We ran DFT (LDA) on Co4 Cu1 Mn1 Sn2 (space group No. 123) ((001) biaxial strain, ε = +0.75%) and found that its net spin moment is 0.61 μB per atom.
When Co5PtAl6 (space group Cmmm) is calculated with DFT-PBEsol, the net spin moment is 0.12 μB per atom.
When MoRuCo2 (space group I4/mmm) (on the lattice of TaRuCo2) is calculated with DFT (r2SCAN), the net spin moment is 0.77 μB per atom.
When Mn1 Pd3 Zn4 (space group No. 123) ((001) biaxial strain, ε = +2%) is calculated with DFT (r2SCAN), the net spin moment is 0.42 μB per atom.
We ran DFT-PBEsol on Na4 Ni1 O4 (space group No. 12) and found that its net spin moment is 0.22 μB per atom.
When NpCl3 (space group P63/m) is calculated with AM05+U, the net spin moment is 1.00 μB per atom.
When Cu12 Fe1 In3 (space group No. 123) (uniaxially strained by +3% along [100]) is calculated with HSE12s, the net spin moment is 0.21 μB per atom.
When Co1 Fe5 Ni2 (space group No. 139) ((001) biaxial strain, ε = +1%) is calculated with DFT-PBEsol, the net spin moment is 1.92 μB per atom.
When Mg2 O8 V3 (space group No. 12) ((001) biaxial strain, ε = -3%) is calculated with WC, the net spin moment is 0.08 μB per atom.
When SrVSb2 (space group R-3m) (on the lattice of SrZrSb2) is calculated with DFT-PBEsol, the net spin moment is 0.39 μB per atom.
When 1T-chromium ditelluride is calculated with r2SCAN+rVV10, the net spin moment is 0.86 μB per atom. In the lab, CrTe2 (P-3m1) shows a saturation moment per atom of 0.5667 μB.
When FeRhPdMn (space group I-4m2) (at 6 GPa) is calculated with DFT-PBEsol, the net spin moment is 0.02 μB per atom.
We ran HSE03 on Ag2 Al4 Co1 Pt1 (space group No. 99) and found that its net spin moment is 0.13 μB per atom.
When Fe8 Ge4 Li3 Zn1 (space group No. 139) is calculated with DFT-PBEsol, the net spin moment is 0.87 μB per atom.
When Ni1 V1 (space group No. 221) is calculated with DFT-PBEsol, the net spin moment is 0.57 μB per atom.
We ran HSE12s on Al1 Ru1 Se6 Sr2 (space group No. 225) and found that its net spin moment is 0.23 μB per atom.